CdHgSeTe in R3m, +3% biaxial strain in the (0001) plane, other dimensions held / Stillinger-Weber (force field) / lowest optical phonon at the zone centre (negative if imaginary) 32.76 cm⁻¹
AlB2-type ZrB2, +1.5% shear strain between [0001] and [1-100] / DFT (PBEsol) / resistivity at 300 K 4.8 μΩ cm [experimental value: unstrained ZrB2 (C32, P6/mmm): resistivity = 9 μΩ cm (293 K)]
NiCu2Zn in P4/mmm / r2SCAN meta-GGA / density of states within about 0.2 eV of the Fermi level 0.264 states/eV per atom / mean Fermi velocity 6.929 10⁵ m/s / Drude plasma energy (mean over directions) 5.975 eV / Drude plasma energy (in the basal plane) 6.599 eV / Drude plasma energy (along c) 4.473 eV / resistivity times mean free path, ρλ (mean over directions) 11.38 10⁻¹⁶ Ω m²
V2O in P-3m1 / SevenNet-l3i5 (machine-learned potential) (remark: doubtful: it relaxed to a cell whose proportions differ from the given one's by over 8%; without LO-TO splitting) / highest zone-center phonon frequency 590 cm⁻¹
MgMoO4 in Cmcm / DFT (PBEsol) / volume 13.1 Å³ per atom [experimental value: MgMoO4 (C2/m): volume = 13.23 Å³/atom (293 K, diffraction)]
pyrochlore-type In2Si2O7 / OFR2 / volume 9.6 Å³ per atom [experimental value: In2Si2O7 (C2/m): volume = 11.89 Å³/atom (300 K, diffraction)]
Cd4SSe2Te in Pmm2 / DFT (PBEsol) / lowest optical phonon at the zone centre (negative if imaginary) 31.51 cm⁻¹
Li2InAlSeS3 in P1 / MACE-MPA-0 (machine-learned potential) / volume 22.6 Å³ per atom
trigonal K2SiH6 / HSE06 hybrid DFT / calculated band gap 2.78 eV
RbNaZn2As2 in P-3m1 / GAM / bulk modulus 26 GPa
Ni5Al3 in Cmmm, -1% biaxial strain in the (100) plane / DFT (PBEsol) / density of states within about 0.2 eV of the Fermi level 0.457 states/eV per atom / energy relative to the unstrained cell 1.298 meV/atom / mean in-plane stress, positive in tension -1.992 GPa
AgCu2PS4 in Pmn21 / HSE06 hybrid DFT / formation energy -0.37 eV per atom
Bi2ScAlO6 in R3, -0.75% biaxial strain in the (0001) plane / N12-SX / calculated band gap 4.32 eV
Ca2Cu3Ga in Cm / r2SCAN meta-GGA / resistivity at 300 K 35.0 μΩ cm
K4GaBr5 in I4 / r2SCAN meta-GGA / formation energy -1.78 eV per atom
PdGeS4 in P2/m, at 2 GPa / B1WC / calculated smallest direct gap 1.541 eV
Rb2LiInBr2Cl4 in P-1 / DFT (PBEsol) / bulk modulus 12 GPa
Ti4IrRh in P4/mmm / r2SCAN meta-GGA / formation energy -0.73 eV per atom
GeSi3 in P3m1, at 8 GPa / HSE06 hybrid DFT / calculated smallest direct gap 1.619 eV
CrB-type ScSi, at 2.5 GPa / HSEsol / lowest optical phonon at the zone centre (negative if imaginary) 201.3 cm⁻¹
PdAuCuIn in P-1 / DFT (PBEsol) / volume 15.7 Å³ per atom
Sc2In2GaN5 in R-3m / DFT (PBEsol) / volume 11.3 Å³ per atom
Hg3PtSn8 in Pm-3m / DFT-LDA / volume 25.9 Å³ per atom
TlHfS2Cl in P21/m, +3% uniaxial strain along [010] / GW (G0W0@HSE06) / calculated smallest direct gap 2.754 eV